Simulation summary

Formula; Space group; Case; Method; Remark; Result; measured
germanium selenide; R-3m; [1-100]–[11-20] shear strain: +1.2%; r2SCAN+rVV10; doubtful: the gap is so narrow that the bands may be crossed or inverted; theoretical bandgap 0.02 eV; unstrained GeSe (Pnma): band gap = 1.08 eV (powder, optical reflectance)
Al2Se2Te; I41md; -3% strain applied along the [100] axis; PBEsol; without LO-TO splitting; highest-frequency Γ mode without LO–TO splitting 432 1/cm; -
BaO4Sr; Cmmm; +1% biaxial strain parallel to (100); r2SCAN+D4; -; "strain energy 1.586 meV per atom; direction-averaged in-plane stress σip (positive for tension) 1.612 GPa"; -
SrZnSi2N4; I-4; -; PBEsol; -; "hole effective mass mh* harmonically averaged over directions 1.691 m0; Voigt–Reuss–Hill shear modulus 65.72 GPa; polycrystalline Young's modulus (Hill) 171.8 GPa; elastic constant C11 289.7 GPa; elastic constant C12 93.80 GPa"; -
V6MoRh; Cmmm; -; LDA; -; E_f -0.21 eV per atom; -
V2Pd8NiRu; C2/m; +2.4% uniaxial strain along [010]; BEEF-vdW; -; N(E) within ~0.4 eV of EF 1.153 states/eV per atom; -
Be5Ti; P6/mmm; -; PBEsol; -; "elastic constant C33 303.2 GPa; elastic constant C44 169.7 GPa; ħω_p (directional average) 3.254 eV; Drude plasma frequency for light polarized in the basal plane 3.325 eV; bare c-axis plasma frequency ωp,c 3.109 eV; direction-averaged ρλ 17.36 10⁻¹⁶ Ω m²"; -
Ge5Si3; R3m; +1.2% strain applied along the [11-20] axis; HSE06; -; theoretical bandgap 0.96 eV; -
Sr6AsN; C2/m; -3% uniaxial strain along [100]; HSE06; -; "N(E) within ~0.2 eV of EF 0.647 states/eV per atom; strain energy 3.628 meV per atom; uniaxial tensile stress (negative in compression) -0.850 GPa"; -
CN; Pnnm; -; TASK; -; theoretical bandgap 4.34 eV; -
Mo3N2W; Pmm2; +1% strain applied along the [001] axis; HSE06; without LO-TO splitting; highest-frequency Γ mode without LO–TO splitting 609 1/cm; -
B2CaS4; Cccm; -; PBEsol; -; θD^el 458.4 K; -
CsNaPdH2; I4mm; -; RPA@r2SCAN; -; E_f -0.23 eV per atom; -
CrHf2N3; Immm; -0.75% biaxial strain parallel to (001); r2SCAN; -; "longest center-to-vertex distance in the Cr coordination polyhedron 2.223 Å; strain perpendicular to the (001) plane 0.558 %"; -
Cu4GeHg2S8Si; Pm; +1% uniaxial deformation along [100], cell otherwise fixed; HSE06; without LO-TO splitting; highest-frequency Γ mode without LO–TO splitting 511 1/cm; -
Mg3O5Zn2; R-3m; -; PET-OMAD-S (machine-learned potential); -; mean atomic volume 9.5 A^3/atom; -
Au2BaCaZn; I-4m2; -; MS2; -; N(E) within ~0.2 eV of EF 0.591 states/eV per atom; -
GeSi2Sn3; Imm2; -; PBEsol; -; "transverse acoustic velocity vT in polycrystalline form 2.731 km s⁻¹; θD^el 299.6 K"; -
Hf2N3Ti2; Imm2; -; PBEsol; -; "Voigt–Reuss–Hill shear modulus 129.4 GPa; polycrystalline Young's modulus (Hill) 328.4 GPa; Poisson's ratio (Hill) 0.269; vL (polycrystal) 6.435 km s⁻¹; transverse acoustic velocity vT in polycrystalline form 3.620 km s⁻¹; θD^el 525.5 K"; -
HfMo3NbTa; Cmm2; -; HSE06; -; E_f 0.02 eV per atom; -
C3Ge4Pb; P3m1; in the Ge4SnC3 lattice; r2SCAN; doubtful; N(E) within ~0.2 eV of EF 0.217 states/eV per atom; -
L12 Mn3Ge; Pm-3m; -1% biaxial strain in the (001) plane; LAK; -; net magnetization 2.92 μB per atom; unstrained Mn3Ge (D0_22, I4/mmm): saturation moment per atom = 0.23 μB (298 K, composition Mn3.4Ge)
BaBiO6SrTa; Cm; -; evGW0@PBEsol; -; theoretical bandgap 3.55 eV; -
NaP2RbZn2; P-3m1; -; SevenNet-0 (machine-learned potential); -; "Voigt–Reuss–Hill shear modulus 17.90 GPa; polycrystalline Young's modulus (Hill) 46.18 GPa; elastic constant C11 84.49 GPa; elastic constant C12 38.56 GPa; elastic constant C13 14.62 GPa; elastic constant C33 47.96 GPa"; -